Cr5Ga (space group C2/m, no. 12); HSE06; calculated energy gap: 0.39 eV
V2MoSi (space group P42/mmc, no. 131); r2SCAN; formation energy: -0.49 eV atom⁻¹
K4Nb2Mo3O16 (space group Fmm2); r2SCAN; total magnetic moment per atom: 0.00 μB per atom
Lu2In (space group P63/mmc, no. 194); r2SCAN; density ρ: 9.91 g/cm^3; energy above the lowest-energy combination of other phases: -10 meV per atom; E_coh: 4.10 eV atom⁻¹; DOS(E_F): 0.93 per eV per atom
K4Cu3O4 (space group Immm); r2SCAN; formation energy: -0.86 eV atom⁻¹
double perovskite La2NiTiO6; a test of r2SCAN+U's magnetic order (no splitting calculated); mean altermagnetic spin-splitting energy calculated with the HSE06 hybrid functional: 0.000 eV
PaRuSbAs (space group P4/nmm, no. 129); r2SCAN; formation energy: -0.73 eV atom⁻¹
Au4P2S6 (space group P-1, no. 2); optB86b-vdW; total magnetic moment per atom: 0.00 μB per atom
CsBaBr3 (space group Pnma, no. 62); r2SCAN; density ρ: 4.17 g/cm^3; energy above the lowest-energy combination of other phases: 21 meV per atom; E_coh: 3.67 eV atom⁻¹; vs expt.: CsBaBr3 (phase not stated): density = 3.8 g/cm³ (single crystal, Eu-doped)
Ba2CuReO6 (space group R3m, no. 160); r2SCAN; calculated minimum direct energy gap: 0.65 eV
Gd3MnCl (space group P3m1, no. 156); PBE; formation energy: -0.60 eV atom⁻¹
Au3Zn (space group P4/mbm, no. 127); r2SCAN, from the elastic constants; polycrystalline P-wave velocity V_P: 3.16 km/s; shear-wave speed in the polycrystal: 1.11 km/s; Θ_D (elastic): 142 K
MgPuO2(OH)4·2H2O (space group P-1, no. 2); HSE06; calculated minimum direct energy gap: 3.34 eV; density ρ: 4.43 g/cm^3
Cu(OH)F (space group P21/c, no. 14); HSE06; calculated minimum direct energy gap: 4.29 eV
perovskite-type YRh3B (space group Pm-3m); PBE; formation energy: -0.78 eV atom⁻¹
CuScS2 (space group P3m1); r2SCANh; mean atomic volume: 18.2 Å³/atom; vs expt.: volume = 18.40 Å³/atom (diffraction)
LiVO2 (space group Cmcm, no. 63); r2SCAN+U; calculated energy gap: 1.13 eV
Rh2CrGe (space group Fm-3m, no. 225); PBE; formation energy: -0.27 eV atom⁻¹
BaLa2Hg6 (space group P6/mmm, no. 191); r2SCAN; formation energy: -0.56 eV atom⁻¹
Ca2ThBr6 (space group P3m1, no. 156); rev-vdW-DF2 (remark: the crystal is unstable); energy of decomposition with release of solid Br: 2.06 eV per Br atom
TlCrO3 (space group Pnma); r2SCAN+U; density ρ: 9.11 g/cm^3; energy above the lowest-energy combination of other phases: 50 meV per atom
MgIn2Po4 (space group Imma); r2SCAN+rVV10; total magnetic moment per atom: 0.00 μB per atom
MgF2·4H2O (space group C2/m, no. 12); r2SCAN+D3; density ρ: 1.64 g/cm^3; energy above the lowest-energy combination of other phases: 39 meV per atom
KBa2Nb3O10 (space group Amm2, no. 38); r2SCAN; formation energy: -3.02 eV atom⁻¹
RbCdZrF7 (space group P21/m, no. 11); r2SCAN; total magnetic moment per atom: 0.00 μB per atom
CaBe2Ge2-type ThNi2P2; HSE06; calculated energy gap: 0.00 eV
SrLaTi2O6 (space group Imm2, no. 44); r2SCAN+U; total magnetic moment per atom: 0.10 μB per atom
Cu3MnFeS4 (space group I-42m, no. 121); r2SCAN; density ρ: 4.55 g/cm^3; E_coh: 4.01 eV atom⁻¹
KNiO2 (space group C2/m, no. 12), double counting: following, kelvin: 600; PBEsol+DMFT at 600 K; magnetic-ion contribution to the states at the poorer edge of that gap: 46 %
Lu2IrGe2 (space group C2/m); r2SCAN; total magnetic moment per atom: 0.00 μB per atom
RbAlW2O8 (space group P-3m1); PBE0; calculated minimum direct energy gap: 7.19 eV; density ρ: 4.84 g/cm^3
MgTe2 (space group Pnnm, no. 58); PBE; calculated energy gap: 0.68 eV